Calculated properties

crystal & space group & case & functional & remark & result & experiment \\
\hline
Mg2Zn6S7Se & Cm & Cu substituting for Zn (site 1 of 6), 1 in 12 & MS-B86bl & - & calculated widest gap near the Fermi level 2.264 eV; calculated gap between filled and empty levels 0.000 eV & - \\
Al2B3N5 & I-4m2 & B-site Ga (site 2 of 2), dopant: Ga, 6.67% & PBE0 & - & calculated widest gap near the Fermi level 4.573 eV; calculated gap between filled and empty levels 4.573 eV & - \\
MgGa2Se2Te2 & P1 & Mg-site Al, sublattice concentration 1/5 & rev-vdW-DF2 & - & calculated widest gap near the Fermi level 1.278 eV; calculated gap between filled and empty levels 0.000 eV & - \\
Cs2ThI6 & P-3m1 & I-site Br, sublattice concentration 1/18 & CAM-B3LYP & - & calculated widest gap near the Fermi level 6.958 eV; calculated gap between filled and empty levels 6.958 eV & - \\
SnGeSSe3 & P-1 & - & HSE06+D3(BJ) & - & calculated widest gap near the Fermi level 0.494 eV; calculated gap between filled and empty levels 0.494 eV & - \\
In2Al6P5As3 & P3m1 & neutral As antisite on the Al site (site 4 of 6), 64-atom supercell & HSE06 hybrid DFT & - & calculated widest gap near the Fermi level 0.505 eV; calculated gap between filled and empty levels 0.505 eV & - \\
NaPdPS4 & Fmmm & neutral P antisite on the S site, 28-atom supercell & TASK & - & calculated widest gap near the Fermi level 0.693 eV; calculated gap between filled and empty levels 0.693 eV & - \\
LuWO4Cl & P-1 & neutral vacancy on the Lu sublattice, 42-atom supercell & HSE06 hybrid DFT & - & calculated widest gap near the Fermi level 2.261 eV; calculated gap between filled and empty levels 1.700 eV; net spin moment of the cell 1 μB; largest spin moment on one atom 0.475 μB & - \\
yttrium trifluoride (YF3) & P-3c1 & Y-site Ca, sublattice concentration 1/6 & HSE06 hybrid DFT & - & calculated widest gap near the Fermi level 8.448 eV; calculated gap between filled and empty levels 1.237 eV; net spin moment of the cell 1 μB; largest spin moment on one atom 0.514 μB & - \\
InGaAl2N4 & P3m1 & C substituting for N (site 7 of 8), 1 in 24 & DFT (PBEsol) & doubtful: the moment doesn't fit the electron count, so bands are partly filled on this k-mesh & calculated widest gap near the Fermi level 0.348 eV; calculated gap between filled and empty levels 0.000 eV & - \\
β-magnesium molybdate & - & Mo-site Sb (site 2 of 2), sublattice concentration 1/4 & DFT (PBEsol) & - & calculated widest gap near the Fermi level 3.144 eV; calculated gap between filled and empty levels 0.000 eV & undoped MgMoO4 (C2/m): band gap 4.97 eV (single crystal, optical absorption edge) \\
BiSbSe2Te & P-1 & - & HSE06+D3(BJ) & - & calculated widest gap near the Fermi level 0.839 eV; calculated gap between filled and empty levels 0.839 eV & BiSbSe2Te (alloy, R-3m): band gap 0.16 eV (300 K, onset of infrared transmittance) \\
AIS (AgInS2) & R3m & - & DSH & - & calculated widest gap near the Fermi level 1.874 eV; calculated gap between filled and empty levels 1.874 eV & AgInS2 (chalcopyrite, I-42d): band gap 1.9 eV \\
Cs3Na3As2 & R-3m & As-site Sb, sublattice concentration 1/8 & RS-DDH & - & calculated widest gap near the Fermi level 1.020 eV; calculated gap between filled and empty levels 1.020 eV & - \\
InGa5Sb6 & P2 & Sb-site P (next to 3 Ga and 1 In), sublattice concentration 1/12 & r2SCAN0 & - & calculated widest gap near the Fermi level 1.172 eV; calculated gap between filled and empty levels 1.172 eV & - \\
chalcopyrite cadmium tin arsenide & - & Sn-site Zr, dopant: Zr, 25% & B3LYP & - & calculated widest gap near the Fermi level 1.226 eV; calculated gap between filled and empty levels 1.226 eV & undoped CdSnAs2 (chalcopyrite, I-42d): band gap 0.26 eV (0 K) \\
MgCdZn2O4 & I-4 & - & PBE0 & - & calculated widest gap near the Fermi level 3.171 eV; calculated gap between filled and empty levels 3.171 eV & - \\
LaZr2NbO8 & C2 & neutral vacancy on the Zr sublattice (4-fold site), 24-atom supercell & HSE06 hybrid DFT & - & calculated widest gap near the Fermi level 0.904 eV; calculated gap between filled and empty levels 0.532 eV; net spin moment of the cell 4 μB; largest spin moment on one atom 0.541 μB & - \\
Ga3BP4 & Amm2 & B-site Al, sublattice concentration 1/4 & GW (G₀W₀@r2SCAN) & - & calculated widest gap near the Fermi level 1.836 eV; calculated gap between filled and empty levels 1.836 eV & - \\
Ag4SSe & P4mm & Ag-site Hg, sublattice concentration 1/16 & HSE06 hybrid DFT & - & calculated widest gap near the Fermi level 0.664 eV; calculated gap between filled and empty levels 0.591 eV; net spin moment of the cell 1 μB; largest spin moment on one atom 0.207 μB & - \\
Rb2CaZn2S4 & C2/m & neutral Rb self-interstitial, 36-atom supercell & HSE06 hybrid DFT & - & calculated widest gap near the Fermi level 3.466 eV; calculated gap between filled and empty levels 0.000 eV & - \\
sodium fluorotitanate (Na2TiF6) & P-31m & neutral Na self-interstitial, 27-atom supercell & DFT-LDA & - & calculated widest gap near the Fermi level 5.082 eV; calculated gap between filled and empty levels 0.000 eV & - \\
H2MnOCl2 & Pnma & - & CAM-B3LYP & - & calculated widest gap near the Fermi level 7.859 eV; calculated gap between filled and empty levels 7.859 eV; largest spin moment on one atom 4.388 μB & - \\
SnSi3 & P-4m2 & neutral Sn antisite on the Si site (site 3 of 5), 24-atom supercell & HSE06 hybrid DFT & - & calculated widest gap near the Fermi level 0.538 eV; calculated gap between filled and empty levels 0.538 eV & - \\